GGA-PBE run on TaSbO5 (P2/m) finished: reciprocal of the direction-averaged inverse hole effective mass = 1.668 m0
GGA-PBE run on Pb2BiNbO6 (P4/mmm) finished: mean atomic volume = 15.6 A^3/atom
LDA run on monoclinic HfPtSe4 (C2/m) finished: formation enthalpy = -0.76 eV atom⁻¹
GGA-PBE run on tetragonal La2ScAlO6 (P4/mmm) finished: calculated band gap = 2.95 eV
GGA-PBE run on tetragonal V2H (I4_1/amd), -3% biaxial strain in the (001) plane finished: electronic density of states near the Fermi level (within about 0.4 eV) = 0.712 states/eV per atom
GGA-PBEsol run on trigonal MgCdHgSe3 (P3m1), -0.8% biaxial strain in the (11-20) plane (remark: doubtful: the gap is so narrow that the bands may be inverted) finished: effective mass of electrons = 0.04 m0
GGA-PBE run on Tl2ClI, nanosheet (remark: without LO-TO splitting) finished: highest Γ-point phonon frequency = 138 cm-1
r²SCAN run on tetragonal Al5Sb4As (I-4) finished: static dielectric constant ε_0 = 11.4
GGA-PBEsol run on monoclinic Y3Ir2Ga2Sb2 (C2/m) finished: electronic density of states near the Fermi level (within about 0.2 eV) = 0.465 states/eV per atom
CHGNet 0.3.0 (machine-learned potential) run on tetragonal Th2SbN2 (I4/mmm), -1% biaxial strain in the (001) plane finished: mean atomic volume = 22.5 A^3/atom; vs lab value: unstrained Th2SbN2 (I4/mmm): volume 22.25 Å³/atom (diffraction)
r²SCAN run on tetragonal NbTaC2 (P4/mmm) finished: calculated band gap = 0.00 eV
PET-OMat-S (machine-learned potential) run on cubic WO3 (Pm-3m), -0.75% biaxial strain in the (001) plane finished: strain energy = 3.209 meV per atom, average of the two in-plane principal stresses (tension taken as positive) = -4.860 GPa
GGA-PBE run on monoclinic HfTiO4 (C2/m) finished: cell parameter a = 10.99 Å, lattice constant b = 3.958 Å, unit-cell parameter c = 7.723 Å, ρ = 6.128 g/cm3, mean distance to the closest neighbouring atom = 1.953 Å, angle between the a and c axes of the conventional cell = 110.4 deg; vs lab value: HfTiO4 (Pbcn): density 7.21 g/cm³
GGA-PBE run on Nb4BPSe2 (P-3m1) finished: ρ = 7.173 g/cm3, mean distance to the closest neighbouring atom = 2.456 Å, cell parameter a = 3.530 Å, unit-cell parameter c = 12.26 Å, ⟨d_NN⟩ (Se site, 6-fold coordination) = 2.769 Å
GGA-PBEsol run on orthorhombic Sb2WO6 (Aea2), +4.5% biaxial strain in the (010) plane finished: cell parameter a = 5.553 Å, lattice constant b = 15.99 Å, unit-cell parameter c = 5.664 Å, ρ = 6.912 g/cm3, mean distance to the closest neighbouring atom = 1.921 Å, shortest Sb–X distance (X in the first shell) = 2.030 Å; vs lab value: unstrained Sb2WO6 (tungstibite, P21212): density 6.9 g/cm³ (single crystal)
MACE-MPA-0 (machine-learned potential) run on orthorhombic Nb4CN3 (Amm2), Amm2 order finished: energy relative to the ordered Cmm2 structure = 2.382 meV per atom
GGA-PBE run on tetragonal HfZrGe2O8 (I-4), -1.5% uniaxial strain along [110], other dimensions held (remark: doubtful) finished: reciprocal of the direction-averaged inverse hole effective mass = 1.450 m0
GGA-PBEsol run on orthorhombic Nb4CO3 (Pmmm) finished: mean atomic volume = 10.9 A^3/atom
GGA-PBEsol run on tetragonal HfZr3O8 (P-42m) finished: formation enthalpy = -3.53 eV atom⁻¹
GGA-PBE run on tetragonal ZrGeO4 (P-4m2) (remark: doubtful) finished: reciprocal of the direction-averaged inverse hole effective mass = 1.609 m0
MACE-MPA-0+D3(BJ) (machine-learned potential) run on orthorhombic Te2Ta2S9 (Fdd2) (remark: without LO-TO splitting) finished: highest Γ-point phonon frequency = 358 cm-1
PET-OMAD-S+D3(BJ) (machine-learned potential) run on Si2GeO6 (C222), -1% biaxial strain in the (001) plane finished: strain energy = 0.943 meV per atom, average of the two in-plane principal stresses (tension taken as positive) = -1.041 GPa
PET-MAD-S 1.6 (machine-learned potential) run on In4PAs3 (Pmm2), -1.2% biaxial strain in the (001) plane finished: strain energy = 1.747 meV per atom, average of the two in-plane principal stresses (tension taken as positive) = -0.851 GPa
GGA-PBEsol run on tetragonal KLaSn2O6 (P4/mmm), -1% uniaxial strain along [001] (remark: doubtful) finished: reciprocal of the direction-averaged inverse hole effective mass = 2.029 m0
GGA-PBE run on Ba2LaTi3O8 (P4/mmm) finished: ρ = 5.970 g/cm3, mean distance to the closest neighbouring atom = 2.152 Å, cell parameter a = 4.019 Å, unit-cell parameter c = 11.80 Å, ⟨d_NN⟩ (La site, 8-fold coordination) = 2.602 Å
PBE+D3(BJ) run on orthorhombic In2B4N3P3 (Amm2) finished: formation enthalpy = 0.15 eV atom⁻¹
GGA-PBE run on NiCu (P-6m2) finished: mean magnitude of the group velocity on the Fermi surface = 3.301 10⁵ m/s, highest spin magnetic moment among all atomic sites = 0.185 μB, ΔE (vs. P4/mmm phase) = -21.94 meV per atom
MACE-MPA-0+D3(BJ) (machine-learned potential) run on hexagonal InGaS2 (P-6m2), +4.5% biaxial strain in the (0001) plane, other dimensions held finished: lowest ω_opt(Γ) (< 0 if imaginary) = 25.22 cm-1
PET-MAD-S 1.6+D3(BJ) (machine-learned potential) run on 2H-WSe2, -0.75% biaxial strain in the (0001) plane finished: strain energy = 1.651 meV per atom, average of the two in-plane principal stresses (tension taken as positive) = -1.718 GPa
GGA-PBEsol run on Sn2GeC (I212121), +2.4% biaxial strain in the (001) plane finished: strain energy = 6.939 meV per atom, average of the two in-plane principal stresses (tension taken as positive) = 2.142 GPa
GGA-PBEsol run on rhombohedral InGaO3 (R3c) finished: mean atomic volume = 11.1 A^3/atom; vs lab value: InGaO3 (P63/mmc): volume 11.42 Å³/atom (diffraction)
GGA-PBEsol run on tetragonal Ge2TiSnO6 (P4mm) finished: formation enthalpy = -1.76 eV atom⁻¹